Computed values

Calculations on TaMoSe$_2$Te$_2$ (space group P3m1) with r²SCAN+rVV10 (remark: doubtful) yield a maximum site-projected spin moment of 0.530 Bohr magnetons.
Calculations on the In$_3$Al$_2$PAs$_4$ (100) surface (space group Imm2) (8.3 Å thick) with N12-SX yield an ionization energy of 5.39 eV.
With r²SCAN+SOC, we obtain for Ta2NbWS8 (space group P3m1) an electronic DOS in a window of about ±0.4 eV centered on the Fermi energy of 0.480 states/eV per atom.
With SCAN, we obtain for Lu at the Y position (LuY) in Y$_2$IrPdC (space group P4/mmm) (substitution level 1/12) (remark: doubtful: it includes the strain energy of another functional's geometry) a substitution energy of 0.12 eV.
With HSE06 hybrid DFT, we obtain for Ga at the Ge position (GaGe) (site 2 of 2) in HfGe$_3$O$_8$ (space group C2/m) (substitution level 1/9) (remark: doubtful: a missing or small moment may come from starting with too little spin, or none) a theoretical largest E$_g$ near the Fermi energy of 3.862 eV and a theoretical HOMO-LUMO energy gap ΔE$_{HL}$ of 0.000 eV.
Calculations on the Ca$_2$LaGa$_6$ (10$\bar{1}$0) surface (space group P6/mmm) (6.4 Å thick) with r2SCAN meta-GGA yield an electron work function of 3.92 eV.
Calculations on CsCu$_4$Se$_3$ (space group P4/mmm) with DFT (PBEsol) yield a length of lattice vector a of 3.992 angstrom and a lattice parameter c of 10.12 angstrom. Experiment gives it a = 4.09, c = 10.07 Å.
With r2SCAN meta-GGA, we obtain for the YCu$_4$Zn$_2$ (101) surface (space group I4/mmm) (11.6 Å thick) a surface energy of 1.59 J/m².
Calculations on Co$_3$CuS$_8$ (space group R$\bar{3}$) with rev-vdW-DF2 yield an electronic DOS in a window of about ±0.4 eV centered on the Fermi energy of 0.592 states/eV per atom.
Calculations on the Pb$_4$SnSSe$_4$ (11$\bar{2}$0) surface (space group R3m) (4.3 Å thick) with r2SCAN meta-GGA yield a surface energy of 0.19 J/m².
With r²SCAN+D3(BJ)-ATM, we obtain for a neutral missing Ta atom (VTa) (site 2 of 2) in Ta$_2$Nb$_2$MoSe$_{10}$ (space group R3m) (45 atoms/cell) an electronic DOS in a window of about ±0.4 eV centered on the Fermi energy of 0.540 states/eV per atom.
Calculations on Se at the P position (SeP) in HfTiAsP (space group P6$_3$mc) (substitution level 1/8) with PET-OMAD-S (machine-learned potential) yield a substitution energy of 0.72 eV.